DFT results

Crystal	Symmetry	expt.	Method	Volume [A^3/atom]
hexagonal Zr3N	P63/mmc, no. 194	-	PBEsol	17.6
8H-ZnS	-	volume = 19.71 Å³/atom (8-layer polytype, diffraction)	r2SCAN	19.6
magnesite (MgCO3)	R-3c, no. 167	volume = 9.32 Å³/atom (diffraction)	HSE06	9.3
orthorhombic Na2ZnS2	Ibam, no. 72	-	r2SCAN	20.9
monoclinic Ag4TeSeS6	Cm, no. 8	-	r2SCAN	23.2
Li5H3(OH)2	I4/mmm	-	r2SCAN+D4	7.8
trigonal LiMg3InTe4	P3m1, no. 156	-	r2SCAN+rVV10	31.6
CrMn12Ni3Si26	P1	-	r2SCAN	12.0